DFT results

At the r2SCAN meta-GGA level, orthorhombic TbIrGe2 (space group Immm, #71) shows a volume of 19 Å³/atom. Experiment gives it a volume of 18.68 Å³/atom (diffraction).